Simulation summary

| formula | space group | system | theory | remark | result | observed |
|---|---|---|---|---|---|---|
| Ca2ScAgS4 | P2/m | - | WC | doubtful: it includes the strain energy of another functional's geometry | energy of formation -1.76 eV per atom | - |
| C2N2TaW3 | Cm | +0.8% uniaxial deformation along [001] | PET-MAD-S 1.6 (machine-learned potential) | - | energy relative to the unstrained cell 0.893 meV/atom; uniaxial stress, positive in tension 3.514 GPa | - |
| Ir2HgGa | P42/mmc | - | MS-B86bl | - | energy of formation 0.18 eV per atom | - |
| Cd3Ru2Y | P6/mmm | - | r²SCAN | - | bulk modulus 115 GPa | - |
| MoTa4 | R-3m | - | LAK | - | density of states within about 0.2 eV of the Fermi level 0.982 states/eV per atom | - |
| RuP4 | C2221 | - | HSE | - | energy of formation -0.58 eV per atom | - |
| Li2MgNi3H9 | P-3m1 | -3% biaxial strain in the (0001) plane | r²SCAN | - | strain normal to the (0001) plane 2.682 % | - |
| AlInY | P-62m | - | PET-MAD-S 1.6 (machine-learned potential) | without LO-TO splitting | top optical phonon 252 cm⁻¹ | - |
| C14H8Te2 | P2_1/c | - | HSE06+D3(BJ) | - | calculated smallest direct gap 2.543 eV; hole mass (harmonic mean over directions) 1.642 m_e; shear modulus (Hill average) 4.63 GPa; Young's modulus (Hill average) 11.99 GPa; Poisson's ratio (Hill average) 0.295 | - |
| CrS2Sb | C2/m | - | HSE | - | density of states within about 0.4 eV of the Fermi level 0.131 states/eV per atom; largest spin moment on one atom 2.927 μB | - |
| Al3As2Sb | P-3m1 | P3m1 ordered phase, 33% dissimilar pairs | GGA-PBEsol | - | volume 19.8 Å³ per atom | - |
| Br2HgPb2S2 | C2/m | cell parameters taken from Pb2HgS2I2 | HSE | - | calculated smallest direct gap 3.142 eV | - |
| Cd3MnS3Se | Amm2 | biaxially strained by +2% in the (001) plane | HSE | - | net moment 0.62 μB per atom | - |
| FeCoSi | P3m1 | +1% biaxial strain in the (11-20) plane | GGA-PBEsol | - | net moment 0.95 μB per atom | - |
| HfS2 | P-6m2 | - | evGW@r2SCAN | doubtful | refractive index at 589 nm 3.041; extinction coefficient at 589 nm 0.047 | HfS2 (P-3m1): refractive index 2.49 |
| Ba2MoO6Zn | Fm-3m | - | HSE | - | calculated smallest direct gap 3.785 eV; median energy of the optical transitions 9.223 eV | - |
| Al2HgTe4 | P-42m | - | mBEEF | - | calculated smallest direct gap 1.100 eV | - |
| AlGaLaZn2 | Imm2 | biaxially strained by +0.5% in the (001) plane | r²SCAN | - | longest distance from Al to its first shell of neighbours 2.610 Å; strain normal to the (001) plane -0.563 % | - |
| C4NiS8Ta8 | R-3m | biaxially strained by +1% in the (0001) plane | GGA-PBEsol | - | strain normal to the (0001) plane -0.773 % | - |
| O6Pd2Zr | P-31m | - | r2SCAN0 | - | calculated band gap 3.88 eV | - |
| In3Rh2Ru | P4/mmm | - | GGA-PBEsol | - | energy of formation -0.30 eV per atom | - |
| Al3Mn | P4_2/mnm | biaxially strained by +0.8% in the (001) plane | PET-OMat-S (machine-learned potential) | - | volume 16.3 Å³ per atom | - |
| HfLa2O2 | I4/mmm | - | r²SCAN | - | density 6.329 g/cm³; mean distance to the nearest neighbour 2.670 Å; lattice constant a 3.949 Å; lattice constant c 16.43 Å; mean distance from the Hf site to its 20 nearest neighbours 4.204 Å | - |
| CO2 | P42/mnm | at 1.5 GPa | PBEsol0 | - | calculated band gap 9.06 eV | - |
| Au2TiZn | P4/mmm | cell parameters taken from TiAu2Al | SevenNet-l3i5 (machine-learned potential) | doubtful: it relaxed to a cell whose proportions differ from the given one's by over 8%; without LO-TO splitting | top optical phonon 235 cm⁻¹ | - |
| Ba2Pt4CuGe3 | P-4m2 | on the lattice of Ba2Au4CuGe3 | DFT-LDA | - | density of states within about 0.2 eV of the Fermi level 0.559 states/eV per atom | - |
| C8H22N2O20 | P-1 | at 3 GPa | DSH | - | calculated band gap 7.37 eV | C8H22N2O20 (P-1) at ambient pressure: optical gap 4.01 eV |
| Ge3V5 | P6_3/mcm | biaxially strained by -3% in the (0001) plane | PBEsol+DMFT | - | largest lasting moment of a d shell in the paramagnet 0.487 μB; largest instantaneous moment of a d shell 1.980 μB; mass enhancement of the quasiparticles 1.461 | - |
| TaMnPd6 | P4/mmm | at 10 GPa | r2SCAN+SOC | - | net moment 0.58 μB per atom | - |
| V6PdPt | Pm-3 | on the lattice of Ta6PdPt | r²SCAN | - | density of states within about 0.2 eV of the Fermi level 1.668 states/eV per atom | - |
| Ti4Ru2NiAl9 | P4mm | +1% uniaxial strain along [001] | r²SCAN | - | density of states within about 0.4 eV of the Fermi level 0.641 states/eV per atom; energy relative to the unstrained cell 0.382 meV/atom; uniaxial stress, positive in tension 1.117 GPa | - |
| Co2GaU2 | P4/mbm | - | HSE | doubtful: it includes the strain energy of another functional's geometry | energy of formation -0.02 eV per atom | - |